DFT results

With PBE, we obtain for a Hf1 N6 Zr5(010) slab in C2/m (9.6 Å film) a DOS near E$_F$ (about ±0.2 eV) of 0.319 states/eV per atom.

Calculations on a sheet of CuSnO2 in P4mm (2 layers) with LDA (remark: doubtful) yield a DOS near E$_F$ (about ±0.2 eV) of 0.414 states/eV per atom.

With LDA, we obtain for Ag1 Co1 in P$\bar{6}$m2 a DOS near E$_F$ (about ±0.2 eV) of 1.341 states/eV per atom, a mean Fermi velocity ⟨v$_F$⟩ of 2.698 10⁵ m/s, a spin polarisation in the vicinity of the Fermi level of -76.39 % and a largest atomic spin magnetic moment of 1.659 μB.

With PBE, we obtain for the (100) surface of HfCoNiSi2 in I-4m2 (5.5 Å film) a DOS near E$_F$ (about ±0.2 eV) of 0.992 states/eV per atom.

Calculations on an atomically thin sheet of Nb1 S5 Se1 W2 in Cm (1 layer) with PBE+D3(BJ) yield a DOS near E$_F$ (about ±0.2 eV) of 0.414 states/eV per atom.

With r²SCAN, we obtain for a Rh2 Ru5(100) slab in C2/m (13.2 Å film) a DOS near E$_F$ (about ±0.2 eV) of 1.159 states/eV per atom.

Calculations on a Cd1 Pt2 Sr2(100) slab in Immm (6.8 Å film) with PBE (remark: doubtful) yield a DOS near E$_F$ (about ±0.2 eV) of 0.345 states/eV per atom.

Calculations on a N3 Ti2 Zr1(10$\bar{1}$0) slab in P$\bar{3}$m1 (10.6 Å film) with BLYP yield a DOS near E$_F$ (about ±0.2 eV) of 0.497 states/eV per atom.

Calculations on ZrV2CN2 in P3m1 with PW91 yield a DOS near E$_F$ (about ±0.2 eV) of 0.611 states/eV per atom.

With PBEsol, we obtain for a Pd1 Sn4(001) slab in Ccce (6.4 Å film) a DOS near E$_F$ (about ±0.2 eV) of 0.479 states/eV per atom.

Calculations on a Co1 Ge1 Ni1 Si1(010) slab in Pmc2$_1$ (5.8 Å film) with vdW-DF2 yield a DOS near E$_F$ (about ±0.2 eV) of 0.512 states/eV per atom.

Calculations on the (010) surface of WMo2AlN4 in Cm (7.7 Å film) with r²SCAN+SOC yield a DOS near E$_F$ (about ±0.2 eV) of 0.349 states/eV per atom.

With PBEsol, we obtain for the (001) surface of CaAgZn in C2/m (21.1 Å film) a DOS near E$_F$ (about ±0.2 eV) of 0.542 states/eV per atom.

As measured, B1 Fe1 (Pnma) has an ordered moment of 1.1 μB (for Fe, 4 K, magnetisation). With r²SCAN, we obtain for B1 Fe1 in Cmcm a DOS near E$_F$ (about ±0.2 eV) of 0.497 states/eV per atom, a mean Fermi velocity ⟨v$_F$⟩ of 3.811 10⁵ m/s, a spin polarisation in the vicinity of the Fermi level of -48.43 % and a largest atomic spin magnetic moment of 1.978 μB.

Calculations on a sheet of LaI2 in I4/mmm (1 layer) with r²SCAN+rVV10 yield a DOS near E$_F$ (about ±0.2 eV) of 0.353 states/eV per atom.

Calculations on TiSi in Cmmm with PW91 yield a DOS near E$_F$ (about ±0.2 eV) of 0.572 states/eV per atom and a mean Fermi velocity ⟨v$_F$⟩ of 4.652 10⁵ m/s.

Calculations on an As2 Cu2 Sr1(101) slab in I4/mmm (3.9 Å film) with RPBE yield a DOS near E$_F$ (about ±0.2 eV) of 0.339 states/eV per atom.

Calculations on an Al3 Ni1(11$\bar{2}$0) slab in R$\bar{3}$m (7.2 Å film) with PBE yield a DOS near E$_F$ (about ±0.2 eV) of 0.486 states/eV per atom.

With PBE, we obtain for CrB-type CaSi in Cmcm a DOS near E$_F$ (about ±0.2 eV) of 0.450 states/eV per atom.

With PBE, we obtain for a C1 N2 Zr3(001) slab in Immm (4.9 Å film) a DOS near E$_F$ (about ±0.2 eV) of 0.320 states/eV per atom.

With LDA, we obtain for an atomically thin sheet of 1T'-MoTe$_2$ (2 layers) a DOS near E$_F$ (about ±0.2 eV) of 0.322 states/eV per atom.

With PBEsol, we obtain for a tetragonal WSi$_2$(001) slab in I4/mmm (3.9 Å film) a DOS near E$_F$ (about ±0.2 eV) of 1.127 states/eV per atom.

With revPBE, we obtain for a Mo1 Ta1 W1(100) slab in Fmm2 (6.4 Å film) a DOS near E$_F$ (about ±0.2 eV) of 1.310 states/eV per atom.

Calculations on the (111) surface of Ru in Fm-3m (6.6 Å film) with PBE yield a DOS near E$_F$ (about ±0.2 eV) of 0.999 states/eV per atom.